| formula | space group | case | functional | remark | result | expt. |
|---|---|---|---|---|---|---|
| LiInSe2 (LISe) | R-3m | (10-10) surface, 5.6 Å film | HSE | - | calculated smallest direct gap 1.449 eV | bulk LiInSe2 (orthorhombic, Pna21): band gap 2.86 eV (direct) |
| titanium tin tantalum sulfide TiSnTaS6 | Cm | nanosheet, 2 layers | rev-vdW-DF2 | - | work function 5.82 eV | - |
| Ga-Sn-Bi compound Ga2SnBi2 | I4/mmm | - | MACE-MPA-0 (machine-learned potential) | - | formation energy 0.08 eV/atom | - |
| Ti4AgAl5 | P4/mmm | neutral Al vacancy (site 1 of 3), 40-atom cell, from the pure elements | vdW-DF3-opt1 | doubtful: it includes the strain energy of another functional's geometry | formation energy 2.74 eV | - |
| manganese germanide Mn3Ge | P6_3/mmc | In_Ge center, 1 in 6 | r²SCAN | doubtful: the cell isn't fully relaxed | density of states within about 0.4 eV of the Fermi level 0.702 states/eV per atom; spin polarisation near the Fermi level -31.77 %; net spin moment of the cell 60.72 μB; largest spin moment on one atom 3.518 μB | - |
| V7Ru | Im-3m | - | HSE | - | density of states within about 0.4 eV of the Fermi level 1.047 states/eV per atom | - |
| Ru-Pt-Ni-Al compound RuPtNiAl3 | P4mm | neutral V_Pt center, 24-atom cell | SOGGA | - | density of states within about 0.4 eV of the Fermi level 0.388 states/eV per atom | - |
| CaMn2SnO6 | R3 | Co substituting for Mn (site 2 of 2), 1 in 8 | HSE | doubtful: two programs disagree under PBEsol | substitution energy 0.92 eV | - |
| CuB2SnO6 | P-1 | - | B1WC | doubtful | calculated widest gap near the Fermi level 3.003 eV | - |
| Sc-Ru-Pt-Sn compound ScRuPtSn | I-4m2 | (100) surface, 8.6 Å film | r²SCAN | - | surface energy 1.66 J/m2 | - |
| strontium nitride SrN6 | Fddd | (010) surface, 11.5 Å film | r²SCAN | - | ionization energy 5.84 eV | - |
| magnesium zinc oxide MgZnO2 | I4_1/amd | (001) surface, 4.3 Å film | HSEsol | - | calculated smallest direct gap 4.181 eV | MgZnO2 (alloy, P63mc): band gap 4.5 eV (film) |